According to PET-OMat-S (machine-learned potential), HgZn2Sn [F-43m] (at 2 GPa) has an average volume per atom of 20.8 Å^3/atom.
According to SevenNet-0 (machine-learned potential), La2GaAlO6 [C2/m] (-0.5% biaxial strain in the (001) plane) has an average volume per atom of 11.6 Å^3/atom.
At the GGA-PBEsol level, TaNbW2 [F-43m] (at 12 GPa) shows an average volume per atom of 15.8 Å^3/atom.
At the GGA-PBEsol level, Ge5Sn [I-4m2, tetragonal] shows an average volume per atom of 24.7 Å^3/atom.
According to PBE+D3(BJ), ZnSCl [P21/m, monoclinic] has an average volume per atom of 18.8 Å^3/atom.
According to GGA-PBEsol, magnesiochromite (MgCr2O4) (-1.6% uniaxial deformation along [111]) (remark: not the ground state) has an average volume per atom of 10.2 Å^3/atom. When unstrained MgCr2O4 (Fd-3m) is measured, the volume is 10.33 Å³/atom (diffraction).
According to GFN1-xTB (tight binding), InGaN2 [P3m1] (+2% biaxial strain in the (0001) plane) has an average volume per atom of 15.4 Å^3/atom.
At the GGA-PBEsol level, Sc2Y2AlN5 [R3m, rhombohedral] shows an average volume per atom of 11.8 Å^3/atom.
At the DFT-LDA level, defect chalcopyrite CdAl2Te4 [I-4] shows an average volume per atom of 30.5 Å^3/atom.
At the PET-OMat-S (machine-learned potential) level, Ta3CN2 [Amm2, orthorhombic] (+2.25% uniaxial deformation along [010]) shows an average volume per atom of 11.9 Å^3/atom.
At the rigid-ion Morse (force field) level, MgZnSn2O6 [R3] (-2% biaxial strain in the (0001) plane) shows an average volume per atom of 11.0 Å^3/atom.
According to PET-OMat-S (machine-learned potential), La2FeAlO6 [P4/mmm, tetragonal] (under an applied pressure of 3 GPa) has an average volume per atom of 11.1 Å^3/atom.